Calculated properties

rhombohedral MgGa2HfO6 [R3], uniaxial strain ∥ [11-20]: +1.2% by r2SCAN -> lowest zone-centre optic mode frequency (negative when imaginary) 142.9 1/cm, average ε∞ 3.945, isotropically averaged refractive index n(λ → ∞) 1.986
trigonal ScInAl2O6 [P-3m1] by rMS-RPBEl -> computed lowest direct band-gap energy E_dir 3.326 eV
tetragonal K2NaNbO8 [I-42m] by HSE06 -> computed band gap 4.6 eV
monoclinic SOCl2 [P2_1/m], under 1 GPa pressure by HSE06+D3(BJ) -> V/N 22 Å3/atom
tetragonal YAgIn5 [P4/mmm] by r2SCAN+SOC -> V/N 25 Å3/atom
hexagonal Mg5ZnO6 [P-6m2] by PET-OMat-S (machine-learned potential) -> V/N 11 Å3/atom
orthorhombic In3Ga2AlAs6 [Pmm2] by r2SCAN -> V/N 26 Å3/atom
GaAlN2 [P3m1], at 3 GPa by GLLB-SC -> computed band gap 4.7 eV
Mg2SiO4 [Fd-3m], +1.5% uniaxial strain along [111] by PBEsol -> V/N 9 Å3/atom [observed: unstrained Mg2SiO4 (Fd-3m): volume 9.36 Å³/atom (diffraction)]
Ga2Al2P3Sb [R3m], +6.75% shear strain between [0001] and [1-100] by r2SCAN -> E_strained − E_unstrained 13.42 meV atom⁻¹, shear stress τ 2.889 GPa
trigonal Ca2Ag3 [P-3m1] by PET-MAD-S 1.6 (machine-learned potential) (remark: without LO-TO splitting) -> highest optical phonon frequency at Γ 184 1/cm
tetragonal Ti5TaAu2 [P-4m2] by PET-OMat-S (machine-learned potential) -> shear modulus (VRH average) 77.47 GPa, E_VRH 197.7 GPa, C11 280.4 GPa, C12 82.44 GPa, C13 75.90 GPa, C33 292.5 GPa